We ran DFT (PBEsol) on FeB₂ (iron diboride) in P6/mmm (under uniaxial strain of -2.4% in the [0001] direction) and found that its volume is 7 Å³ per atom. In the lab, unstrained FeB2 (P6/mmm) shows a volume of 8.12 Å³/atom (diffraction).
We ran rev-vdW-DF2 on monoclinic indium monoselenide and found that its bulk modulus is 25 GPa. In the lab, it shows a bulk modulus of 44 GPa (equation-of-state fit).
We ran MACE-MPA-0 (machine-learned potential) on Cd₂Mg in C2/m ((001)-plane biaxial strain: +1%) and found that its volume is 22 Å³ per atom.
We ran r2SCAN meta-GGA on Ir₃Mo₇ in P3m1 and found that its computed band gap is 0.0 eV. Experiment gives Ir3Mo7 (phase not stated) a band gap of 0 eV (a metal, no gap).
We ran PBE+U on CuPbO2 in P4mm (at 3 GPa) and found that its mean Fermi velocity is 4.087 10⁵ m/s.
When Cd7S3Se2Te2 in Imm2 (-1% biaxial strain in the (010) plane) is calculated with SevenNet-l3i5 (machine-learned potential), the volume is 30 Å³ per atom.
When ZrSnSr₂O₆ in P4/mmm is calculated with rigid-ion Morse (force field), the volume is 14 Å³ per atom.
We ran DFT (PBEsol) on MnP-type iron arsenide in Pnma ((001)-plane biaxial strain: +1.6%) and found that its volume is 13 Å³ per atom. In experiments on unstrained FeAs (Pnma), the volume is 13.82 Å³/atom (diffraction).
We ran r2SCAN meta-GGA on Al₄Cu₁₅ in P4/mmm ((001)-plane biaxial strain: +3%) and found that its strain normal to the (001) plane is -4.516 %.
When GeZrO3 in P4mm is calculated with HSE06@PBE, the computed band gap is 2.4 eV.
We ran MS2 on IrNi in Fd-3m (remark: doubtful: it includes the strain energy of another functional's geometry) and found that its energy relative to the P4/mmm order is -35.10 meV/atom.
We ran DFT-LDA on BaCdAsF in P4/nmm (+1% uniaxial strain along [001]) and found that its hole mass (harmonic mean over directions) is 0.330 m_e.
When SrZrO₃ (SZO) in Pnma ((001)-plane biaxial strain: +0.75%) is calculated with SevenNet-l3i5+D3(BJ) (machine-learned potential), the energy relative to the unstrained cell is 1.242 meV/atom and the mean in-plane stress, positive in tension is 1.898 GPa.
When GeSi₅N₈ in I-4 is calculated with HSE06@PBE, the computed smallest direct gap is 5.382 eV.
When trigonal magnesium arsenide ((10-10)-plane biaxial strain: +2%) is calculated with DFT (PBEsol), the lattice constant c is 6.811 Å, the density is 3.440 g/cm³, the mean distance to the nearest neighbour is 2.653 Å, the shortest distance from Mg to its first shell of neighbours is 2.608 Å, the longest distance from Mg to its first shell of neighbours is 2.970 Å and the strain normal to the (10-10) plane is -1.602 %. In the lab, unstrained Mg3As2 (hexagonal high-temperature modification, P-3m1) shows a = 4.26, c = 6.738 Å. In the lab, unstrained Mg3As2 (phase not stated) shows a density of 3.15 g/cm³ (298 K).
When Li3As in Fm-3m is calculated with DFT (PBEsol), the lowest optical phonon at the zone centre (negative if imaginary) is 192.2 cm⁻¹.
When Al₂Sn in Immm ((010)-plane biaxial strain: +1.6%) is calculated with PBE+SOC, the density of states within about 0.2 eV of the Fermi level is 0.463 states/eV per atom and the mean Fermi velocity is 13.74 10⁵ m/s.
When ScTaO4 in Pc is calculated with r2SCAN meta-GGA, the shortest distance from Sc to its first shell of neighbours is 2.077 Å and the longest distance from Sc to its first shell of neighbours is 2.269 Å.
We ran PBE+D3(BJ) on Sb₂Se₃ (antimony triselenide) in Pnma (under uniaxial strain of -1.5% in the [001] direction) and found that its longest distance from Se to its first shell of neighbours is 2.787 Å and its mean transverse strain is 0.480 %.
We ran DFT (PBE) on HfMg₂SiO₆ in R3 and found that its energy of formation is -2.9 eV per atom.
We ran r2SCAN meta-GGA on BiGaO2Te in I4mm and found that its energy of formation is -0.9 eV per atom.
When PtSeTe in P3m1 is calculated with rev-vdW-DF2, the volume is 23 Å³ per atom.
We ran r2SCAN meta-GGA on Cd3Se2Te in Cmc21 and found that its volume is 31 Å³ per atom.
We ran DFT (PBEsol) on TiZrHfS₆ in P3m1 and found that its density of states within about 0.2 eV of the Fermi level is 0.355 states/eV per atom.